Compound  Space group  Theory  Volume per atom [A^3/atom]  measured
K3Ti2F9  Cm, no. 8  r²SCAN+U  15.7  -
Li2MnFeO4  I-4m2, no. 119  r2SCAN  8.8  -
KFeF4 (potassium tetrafluoroferrate(III))  Cmcm, no. 63  r2SCAN  15.2  KFeF4 (Pmn21): volume = 15.11 Å³/atom (diffraction)
Zn2(NH3)H(BH4)2(NH2)  P1  PBE  12.2  -